Cs2MgC2O6 (R-3m) | AM05 | electron band mass 0.63 m0
Na4Br2IClF4 (Amm2) | r2SCAN | crystallographic density D_x 3.326 g/cm3 | mean nearest-neighbour distance 2.297 Å | a 4.693 Å | b-axis length 4.678 Å | length of lattice vector c 22.30 Å | mean Na-site bond distance (CN = 5) 2.332 Å
B19 TiAu (Pmma), +1% biaxial strain in the (001) plane | LDA | near-Fermi-level density of states (DOS, window half-width ≈ 0.2 eV) 1.240 states/eV per atom | avg. Fermi velocity v_F 2.603 10⁵ m/s | spin polarization near E_F 4.24 % | maximum spin magnetic moment on a single atom 0.374 Bohr magnetons; vs measured: unstrained TiAu (orthorhombic Pmma): ordered moment = 0.15 μB (for Ti, neutron diffraction)
CaPdGa6 (P4/mmm), lattice parameters set to CaPdAl6 values | HSE06 | calculated E_g 0.0 eV
Ca2MgTe3 (P-3m1) | PET-OMAD-S (machine-learned potential) | volume 29 A^3/atom
RuSn2 (I4/mcm), biaxial ε_∥ = +1%, (110) plane | PBEsol | minimum optical phonon frequency ω_min at the Γ point (imaginary modes negative) 75.05 cm-1
ZrNi2Cu3 (P6/mmm) | PBEsol | E_form -0.2 eV per atom
tetragonal lead titanate, -1.2% [100] uniaxial strain | AM05 | volume 13 A^3/atom; vs measured: unstrained PbTiO3 (P4mm): volume = 12.62 Å³/atom (298 K, diffraction)
SrLa2AlO (P4/mmm) | r2SCAN+D4 | E_form -1.4 eV per atom
MgInGaHfO6 (R3) | RPA@r2SCAN | ΔE_mix vs. R3 MgGa2HfO6 and R3 MgIn2HfO6 17.25 meV per atom
InAlN2 (R3m), +0.8% biaxial strain in the (10-10) plane | GLLB-SC | calculated E_g 1.8 eV; vs measured: Al0.5In0.5N (alloy, wurtzite, P63mc): optical gap = 2.56 eV (film, sputtered on sapphire, degenerate n-type 10^20-10^21 cm-3, Burstein-Moss shifted)
ZnCd3Te4 (Pmm2) | r2SCAN | volume 33 A^3/atom
CdZn4Se2Te3 (R3m), +2% uniaxial strain along [1-100] | Stillinger-Weber (force field) | volume 27 A^3/atom
InBiS2 (R3m) | r2SCAN | bulk modulus B_0 24 GPa
Zr2Pt2GaSb (I-42d) | r2SCAN | volume 21 A^3/atom
CuNiSb (P4/nmm) | PBEsol | near-Fermi-level density of states (DOS, window half-width ≈ 0.2 eV) 0.595 states/eV per atom | Hill shear modulus 43.65 GPa | Young's modulus (Voigt–Reuss–Hill average) 117.2 GPa | single-crystal elastic constant C11 179.9 GPa | single-crystal elastic constant C12 70.80 GPa | single-crystal elastic constant C13 101.4 GPa